Computed values

Ti₄PtS₁₀ (space group C2/m), ε_biax = +3% in the (001) plane; hybrid DFT (HSE06); theoretical smallest valence-to-conduction band gap at the same k-point: 1.052 eV
Mg₂Zn₃SSe₄ (space group R3m), ε_biax = -3% in the (101̄0) plane; DFT (r2SCAN); theoretical smallest valence-to-conduction band gap at the same k-point: 2.131 eV
C₅H₄N₂O₃S₂ (space group P1̄), ε_biax = -2.4% in the (001) plane; r²SCAN+D3(BJ); theoretical smallest valence-to-conduction band gap at the same k-point: 2.475 eV
barium magnesium tantalum oxide (Ba₃MgTa₂O₉) (space group P3̄m1); DFT (LDA); theoretical smallest valence-to-conduction band gap at the same k-point: 3.493 eV
Ba₂SrTi₃O₉ (space group Amm2); DFT (PBEsol); theoretical smallest valence-to-conduction band gap at the same k-point: 2.396 eV
C₆H₈Cl₂N₂Ni (space group P2/c), at 4.5 GPa; hybrid DFT (HSE06); theoretical smallest valence-to-conduction band gap at the same k-point: 3.633 eV
B-ditantalum pentoxide, +1.5% uniaxial strain parallel to [100]; GW (G0W0@r²SCAN); theoretical smallest valence-to-conduction band gap at the same k-point: 4.785 eV [expt.: unstrained Ta2O5 (Amm2): band gap 4.0 eV (powder, diffuse reflectance)]
SiGe₇ (space group P4̄m2), at 4.5 GPa; DFT (LDA); theoretical smallest valence-to-conduction band gap at the same k-point: 0.612 eV
C₂₈H₁₆N₂ (space group C2/c), at 6 GPa; r²SCAN+D4; theoretical smallest valence-to-conduction band gap at the same k-point: 1.514 eV
C2H12Ga2N2 (space group P21/c); DSH; theoretical smallest valence-to-conduction band gap at the same k-point: 7.881 eV
PdS₂Br₆ (space group P1̄); rev-vdW-DF2; theoretical smallest valence-to-conduction band gap at the same k-point: 1.123 eV
post-aragonite calcium carbonate; rMGGAC; theoretical smallest valence-to-conduction band gap at the same k-point: 5.390 eV
Pb₄CdS₃Se₂ (space group I4/mmm), +1.2% uniaxial strain parallel to [001]; GW (G0W0@r²SCAN); theoretical smallest valence-to-conduction band gap at the same k-point: 1.091 eV
C6H9BF3NO (space group P21/c); HSE06+D3(BJ); theoretical smallest valence-to-conduction band gap at the same k-point: 5.040 eV
K₃TeO₃F₃ (space group R3); DFT (r2SCAN); theoretical smallest valence-to-conduction band gap at the same k-point: 3.491 eV
Ba2OsN2 (space group I4/mmm); DFT (r2SCAN); theoretical smallest valence-to-conduction band gap at the same k-point: 0.286 eV
InGa₅AsSb₅ (space group P3m1), +2.4% uniaxial strain parallel to [0001]; PBEsol0; theoretical smallest valence-to-conduction band gap at the same k-point: 0.978 eV
černýite (copper cadmium tin sulphide), +1% uniaxial strain parallel to [110]; SCAN0; theoretical smallest valence-to-conduction band gap at the same k-point: 1.988 eV [expt.: unstrained Cu2CdSnS4 (stannite, I-42m): band gap 1.24 eV (300 K, direct, average or recommended value)]
carbon diselenide (CSe₂) (space group Pa3̄), at 1 GPa; GLLB-SC; theoretical smallest valence-to-conduction band gap at the same k-point: 3.417 eV
cubic CaSiO3 perovskite (space group Pm-3m), -3% uniaxial strain along [001]; LDA (VWN); theoretical smallest valence-to-conduction band gap at the same k-point: 5.149 eV
CdSnZn₂Te₄ (space group I4̄), ε_biax = -0.75% in the (001) plane; hybrid DFT (HSE06); theoretical smallest valence-to-conduction band gap at the same k-point: 1.803 eV; elastic strain energy: 0.522 meV atom⁻¹; mean in-plane stress (negative in compression): -0.271 GPa
C₁₈H₈N₄O₂ (space group C2/m), at 1 GPa; DFT (LDA); theoretical smallest valence-to-conduction band gap at the same k-point: 1.254 eV
CuHg₂AlSe₄ (space group I4̄2m); GW (G0W0@HSE06); theoretical smallest valence-to-conduction band gap at the same k-point: 0.836 eV
caesium uranate (Cs₂UO₄) (space group Cmmm), +3% uniaxial strain parallel to [100]; r²SCAN+SOC; theoretical smallest valence-to-conduction band gap at the same k-point: 1.985 eV